First-principles data

SrNi2Ga2 in P4/nmm | DFT (PBEsol) | incompressibility 88 GPa
monoclinic GdOSi in C2/m | hybrid DFT (HSE06) | calculated E$_{g}$ 1.09 eV
In3Te2S2 in C2/m | DFT (r2SCAN) | density 5.871 g/cm³ | mean nearest-neighbour distance 2.745 Å | lattice parameter along the a axis 13.26 Å | cell parameter along the b axis 4.023 Å | c lattice constant 7.101 Å | angle between the a and c axes of the conventional cell 97.35 deg
AlB2-type magnesium diboride | MACE-MPA-0 (machine-learned potential) | single-crystal elastic constant C44 69.99 GPa | Poisson's ratio from the Hill-averaged bulk and shear moduli 0.215 | longitudinal wave velocity of the polycrystalline aggregate 10.76 km s⁻¹ | isotropic aggregate V$_{S}$ 6.487 km s⁻¹ | Debye temperature (elastic) 1010 K; vs measured: Poisson's ratio = 0.181 (ceramic, resonant ultrasound spectroscopy), Debye temperature = 965 K (polycrystal, calorimetric)
UO3 in P212121, +3.6% shear strain between [100] and [010] | SOGGA11-X | calculated minimum direct energy gap 6.237 eV; vs measured: unstrained UO3 (P21): band gap = 2.17 eV (experimental value quoted from Idriss)
tetragonal Co$_{2}$Sc$_{3}$Zn in P4/mmm | r2SCAN-L (remark: not the ground state; doubtful) | density of states N(E) averaged over approximately E$_{F}$ ± 0.2 eV 0.605 states/eV per atom
ZrPtS4 in P2/m | PET-OMat-S+D3(BJ) (machine-learned potential) | V/N 19.9 A^3/atom
Pt4PdNi5 in P4/mmm | DFT (PBEsol) | magnetization M 0.52 μB/atom
orthorhombic AlCu$_{2}$Rh in Pmm2, -3% biaxial strain parallel to (001) | vdW-DF3-opt1 | density of states N(E) averaged over approximately E$_{F}$ ± 0.2 eV 0.404 states/eV per atom
orthorhombic Cu$_{2}$InLi$_{6}$ in Immm | DFT (r2SCAN) | ΔH$_{f}$ -0.08 eV atom⁻¹
tetragonal Ta$_{5}$Ti$_{2}$W in P-4m2 | RPA@r2SCAN | ΔH$_{f}$ 0.05 eV atom⁻¹
monoclinic S$_{3}$SnSr$_{2}$ in C2/m | hybrid DFT (HSE06) | V/N 26.8 A^3/atom
orthorhombic CdPb$_{4}$S$_{5}$ in Immm | hybrid DFT (HSE06) | calculated minimum direct energy gap 1.256 eV
tetragonal Co$_{4}$Fe$_{3}$ in I4/mmm | MVS | density of states N(E) averaged over approximately E$_{F}$ ± 0.2 eV 0.554 states/eV per atom | spin polarization around the Fermi energy -54.32 % | highest spin moment of any atom 2.973 μB
Ta2NbMo5 in I4/mmm | optB88-vdW | calculated E$_{g}$ 0.00 eV
trigonal S$_{3}$Sn$_{2}$Te in P3m1 | SCAN | density of states N(E) averaged over approximately E$_{F}$ ± 0.2 eV 0.239 states/eV per atom
trigonal AlSnTe$_{3}$ in P-31m, same cell size and shape as AlGeTe$_{3}$ | rMS-RPBEl | hole effective mass (harmonic mean over directions) 0.444 m0
hexagonal HfN$_{2}$SiZr$_{4}$ in P-6m2, +1.2% biaxial strain parallel to (0001) | MACE-MPA-0 (machine-learned potential) | V/N 17.0 A^3/atom
tetragonal GaIr$_{4}$Sc$_{5}$ in P4/mmm | DFT (r2SCAN) (remark: doubtful) | density of states N(E) averaged over approximately E$_{F}$ ± 0.2 eV 0.264 states/eV per atom
VW4C3 in I4/mcm | PET-OMAD-S (machine-learned potential) | ΔH$_{f}$ 0.32 eV atom⁻¹
orthorhombic Ag$_{2}$SiTe$_{3}$ in Imm2, [100] axis strained uniaxially by -0.75% | PET-MAD-S 1.6 (machine-learned potential) | V/N 30.5 A^3/atom
trigonal Hf$_{2}$SSe$_{3}$ in P3m1, (0001) biaxial strain, ε$_{∥}$ = -3%, ε$_{⊥}$ = 0 | r2SCAN+D3(BJ) (remark: doubtful) | energy relative to the unstrained structure 24.07 meV atom⁻¹
trigonal GaHSiSr in P3m1, +2.4% biaxial strain parallel to (10-10) | DFT (PBEsol) | lowest Γ-point phonon frequency excluding acoustic modes (imaginary reported as negative) 119.3 cm^-1
BaVAsO6 in P312 | DFT (r2SCAN) | hole effective mass (harmonic mean over directions) 2.044 m0